When the (110) surface of chalcopyrite ZnSnP2 in I-42d (8.0 Å film) is calculated with GGA-PBE, the electron affinity is 4.42 eV. Measurements on ZnSnP2 (chalcopyrite, I-42d) find an electron affinity of 4.25 eV.
We ran GGA-PBE on ordered Hg₀.₅Zn₀.₅O (110) in Cmmm, #65 (6.1 Å thick) and found that its electron affinity is 5.30 eV.
When zircon-type lutetium vanadate (110) (4.9 Å thick) is calculated with GGA-PBEsol, the electron affinity is 4.67 eV.
We ran HSE on a two-dimensional crystal of GeSb₂SeTe₃ (remark: doubtful) and found that its electron affinity is 4.68 eV.
When β-gallium sesquioxide (100) in C2/m, #12 (11.9 Å thick) is calculated with DFT-LDA, the electron affinity is 5.22 eV. As measured, it has an electron affinity of 4 eV (single crystal, (100) face, photoemission spectroscopy).
When a two-dimensional crystal of HfSn₂Se₆ in C2/m, #12 (1-layer-thick film) is calculated with PBE+D3(BJ), the electron affinity is 5.51 eV.
We ran r2SCAN+D3(BJ) on B1 cadmium monoxide (001) (18.8 Å thick) and found that its electron affinity is 4.79 eV.
When a two-dimensional crystal of I-copper tungsten sulfide in I4̄2m, #121 (layer count 2) is calculated with DFT-LDA, the electron affinity is 4.39 eV.
When the (100) surface of CdZn2S2Se in Imm2 (3.9 Å film) is calculated with GGA-PBEsol, the electron affinity is 3.49 eV.
We ran DFT-LDA on a two-dimensional crystal of ZrSn₃Se₈ in P3̄m1, #164 (layer count 2) and found that its electron affinity is 6.05 eV.
When indium mononitride (101̄0) (15.5 Å thick) is calculated with r²SCAN, the electron affinity is 4.93 eV. As measured, InN (P63mc) has an electron affinity of 5.8 eV (approximate).
We ran r2SCAN+rVV10 on a two-dimensional crystal of Sb₂SeTe₂ in R3m, #160 (layer count 2) (remark: doubtful) and found that its electron affinity is 4.03 eV.